Simulation summary

Task: estimate the DFT-PBEsol result for LiSc2BiO6 in R3 (remark: doubtful).
Answer: harmonic average of the effective mass of holes over crystal directions 1.952 mₑ

Task: estimate the PBEsol+SOC result for NbCoCu4 in F-43m (on the lattice of NbIrCu4).
Answer: density of states within about 0.2 eV of the Fermi energy 0.425 states/eV per atom, largest single-site spin moment (m_max) 0.423 μB and largest absolute orbital contribution to an atom's magnetic moment 0.029 μB

Q: What does DFT-HSE06 give for Co2Ag2Cu in I4mm (remark: doubtful: it includes the strain energy of another functional's geometry)?
A: The formation energy from the elements is 0.11 eV atom⁻¹.

Q: What does PBEsol+U give for Mg3HgS3Se in Amm2?
A: The harmonic average of the effective mass of holes over crystal directions is 0.449 mₑ.

Task: estimate the DFT-r2SCAN result for Ge3Sn3Se5Te in C2/m.
Answer: mass density 5.934 g cm⁻³, average nearest-neighbour interatomic distance 2.904 angstrom, lattice parameter a 13.21 angstrom, lattice parameter b 5.887 angstrom, lattice parameter c 8.330 angstrom and conventional-cell β 108.7 deg

Q: What does rev-vdW-DF2 give for tetracyanoethylene in P21/c (+1.6% biaxial strain in the (010) plane, other dimensions held)?
A: The strain energy E_s is -0.121 meV per atom and the average in-plane stress (tensile positive) is 0.338 GPa.

Task: estimate the optB88-vdW result for Al2NP in Cm.
Answer: calculated band gap E_g 0.67 eV

Q: What does DFT-PBEsol give for zinc sulfide in I4/m?
A: The volume per atom is 23.0 Å³/atom.
In experiments on ZnS (8-layer polytype, P63mc), the volume is 19.71 Å³/atom (diffraction).

Task: estimate the DFT-r2SCAN result for Ta3NbW2C3 in P3m1 (P3m1 order with 12% unlike pairs).
Answer: volume per atom 13.4 Å³/atom

Task: estimate the HLE16 result for C2HCl5 in P21/c.
Answer: calculated band gap E_g 5.51 eV

Task: estimate the DFT-HSE06 result for Sr2Pd4ZnGe3 in P-4m2.
Answer: volume per atom 19.8 Å³/atom

Task: estimate the DFT-PBEsol result for Nb2Co3Zn2 in R-3m (spins alternating (10-10) planes).
Answer: mass density 8.573 g cm⁻³ and average nearest-neighbour interatomic distance 2.435 angstrom

Task: estimate the MACE-MPA-0 (machine-learned potential) result for HfIrSi in Pnma.
Answer: volume per atom 15.9 Å³/atom

Task: estimate the DFT-HSE06 result for Cs2MgPb in Cmcm.
Answer: calculated band gap E_g 0.36 eV

Task: estimate the r2SCAN+rVV10 result for InBiS2 in R-3m (+2.4% biaxial strain in the (0001) plane, other dimensions held).
Answer: density of states within about 0.2 eV of the Fermi energy 0.143 states/eV per atom

Q: What does TASK give for Nb3Si5C8 in P3m1 (at 8 GPa)?
A: The density of states within about 0.4 eV of the Fermi energy is 0.303 states/eV per atom.

Q: What does MS-B86bl give for Pd7In in I4/mmm?
A: The density of states within about 0.2 eV of the Fermi energy is 1.244 states/eV per atom.

Q: What does DFT-r2SCAN give for HfPt6Ge6 in P6/mmm?
A: The formation energy from the elements is -0.20 eV atom⁻¹.

Q: What does EAM (force field) give for Ni7Al2 in P-3m1 (remark: without LO-TO splitting)?
A: The highest-frequency Γ mode without LO–TO splitting is 314 cm⁻¹.

Task: estimate the DFT-PBEsol result for a sheet of CoCrS2Br2 (-1% uniaxial strain along a shortest lattice vector).
Answer: resulting in-plane strain in the transverse direction 0.084 %

Task: estimate the MACE-MPA-0 (machine-learned potential) result for YSc3AlN5 in Imm2.
Answer: volume per atom 11.7 Å³/atom

Q: What does DFT-r2SCAN give for corundum-type V2O3 in R-3c (+3.38% shear strain between [0001] and [11-20])?
A: The calculated band gap E_g is 0.00 eV.
In the lab, unstrained V2O3 (C2/c) shows a band gap of 0.6 eV (at an unstated temperature).

Task: estimate the DFT-HSE06 result for PdSn in P21/m.
Answer: calculated band gap E_g 0.00 eV
In experiments on PdSn (B31, Pnma), the band gap is 0 eV (a metal, no gap).

Q: What does PET-MAD-S 1.6 (machine-learned potential) give for CoPtPd2Si5 in P3m1 (+1.5% uniaxial strain along [0001])?
A: The strain energy E_s is 1.394 meV per atom and the uniaxial stress σ (positive in tension) is 1.626 GPa.

Task: estimate the rVV10 result for Hf3TaSe8 in P-3m1 (remark: doubtful: it includes the strain energy of another functional's geometry).
Answer: formation energy from the elements -1.11 eV atom⁻¹

Q: What does vdW-DF-C09 give for CuAgCdPbSe2Te2 in P1?
A: The density of states within about 0.2 eV of the Fermi energy is 0.261 states/eV per atom.

Q: What does DFT-HSE06 give for K2CdSiTe4 in Fmm2 (+1.5% biaxial strain in the (010) plane)?
A: The longest center-to-vertex distance in the K coordination polyhedron is 4.358 angstrom and the strain component in the direction normal to (010) is -0.739 %.

Q: What does DFT-r2SCAN give for CdHg4S2Se3 in Imm2?
A: The mass density is 7.218 g cm⁻³, the average nearest-neighbour interatomic distance is 2.610 angstrom, the lattice parameter a is 4.297 angstrom, the lattice parameter b is 4.300 angstrom, the lattice parameter c is 30.27 angstrom and the mean bond length between the Hg site and its 4 nearest neighbours is 2.636 angstrom.

Q: What does DFT-PBEsol give for Ca7Bi3O2 in I4/mmm?
A: The density of states within about 0.4 eV of the Fermi energy is 0.427 states/eV per atom, the Hill-averaged shear modulus G_H is 23.34 GPa, the Hill Young's modulus E_H is 59.47 GPa, the C11 is 89.09 GPa, the C12 is 34.44 GPa and the C13 is 35.94 GPa.

Q: What does DFT-r2SCAN give for BaVO3 in Cmmm?
A: The Debye temperature (elastic) is 620.4 K.

Q: What does r2SCAN+D3(BJ) give for WMo3S7Se in P3m1?
A: The bulk modulus is 59 GPa.

Task: estimate the PET-OMAD-S (machine-learned potential) result for HfSnO4 in Pmn21 (+3% uniaxial strain along [001]).
Answer: strain energy E_s 4.192 meV per atom and uniaxial stress σ (positive in tension) 3.959 GPa